DFT results

formula  symmetry  case  functional  result  observed
orthorhombic antiperovskite Ca$_{3}$SiO  No. 62  -  Boltzmann equation in r2SCAN  fractional contribution of intermode tunnelling to κ$_{ph}$ at T = 300 K from the phonon Boltzmann equation in r2SCAN 14.94 %; κ$_{L}$,max/κ$_{L}$,min (r2SCAN, 300 K) 1.1; lattice thermal conductivity along the least conductive direction at 300 K (r2SCAN) 3.35 W/(m·K); mode-averaged phonon linewidth normalized by frequency at 300 K with the r2SCAN meta-GGA 2.6 %; BTE-calculated mean phonon thermal conductivity κ$_{ph}$ at 300 K using the r²SCAN functional 3.46 W/(m·K)  -
ScGaO3  P63cm  -  Boltzmann equation in r2SCAN  fractional contribution of intermode tunnelling to κ$_{ph}$ at T = 300 K from the phonon Boltzmann equation in r2SCAN 6.24 %; κ$_{L}$,max/κ$_{L}$,min (r2SCAN, 300 K) 1; lattice thermal conductivity along the least conductive direction at 300 K (r2SCAN) 12.78 W/(m·K); mode-averaged phonon linewidth normalized by frequency at 300 K with the r2SCAN meta-GGA 1.7 %; BTE-calculated mean phonon thermal conductivity κ$_{ph}$ at 300 K using the r²SCAN functional 12.94 W/(m·K)  -
MoO$_{3}$  No. 2  -  hybrid DFT (HSE06)  computed direct gap E$_{g}$^dir 2.91 eV; computed band gap with SOC 2.91 eV  MoO3 (orthorhombic alpha-MoO3, Pnma): smallest direct gap 3.2 eV (nanostructure, diffuse reflectance spectroscopy), band gap 3.2 eV
PtSnTe$_{2}$Cl$_{2}$  No. 166  -  r2SCAN+rVV10  formation enthalpy -0.74 eV atom⁻¹  -
ThAsH  P-6m2  temperature: 300  hybrid DFT (HSE06)  κ$_{ph}$ at 300 K along the most thermally conductive direction, from the BTE at the HSE06 level 28.22 W/(m·K); isotopically pure mean κ$_{L}$ at 300 K (HSE06, BTE) 26.89 W/(m·K); fractional four-phonon scattering rate Γ$_{4}$/Γ$_{tot}$ of heat-carrying phonons at 300 K from the HSE06 Boltzmann transport equation (BTE) 6.7 %; Λ$_{50}$ at 300 K (phonon BTE, HSE06) 97.4 nm; 300 K lattice thermal conductivity (LTC) along a from the Peierls–Boltzmann equation using HSE06 28.22 W/(m·K); HSE06 phonon thermal conductivity in the b direction at 300 K from Boltzmann transport theory 28.22 W/(m·K)  -
MgHf$_{3}$B$_{4}$C$_{2}$  No. 166  -  DFT (PBEsol)  elastic shear modulus 147 GPa; elastic modulus (E) 356 GPa  -
BeCo$_{2}$S$_{4}$  No. 227  -  DFT (r2SCAN)  K$_{0}$ 122 GPa  -
MgGeB2O6  R-3  temperature: 300  Boltzmann equation in PET-MAD, on a structure that the potential relaxed and DFT didn't  average phonon thermal conductivity at 300 K from Boltzmann transport with an ML potential 16.72 W/(m·K); κ$_{L}$ along the highest-κ$_{L}$ direction (BTE, MLIP, 300 K) 19.21 W/(m·K); phonon thermal conductivity κ$_{ph}$ in the direction where it is lowest, from the Boltzmann equation with an ML potential at 300 K 11.75 W/(m·K); κ$_{ph}$ anisotropy ratio (max/min, 300 K, MLFF + BTE) 1.64; average isotopically pure lattice thermal conductivity at 300 K (BTE, machine-learning potential) 17.53 W/(m·K); average fractional linewidth Γ/ω at T = 300 K from the phonon BTE with an ML potential 0.81 %  -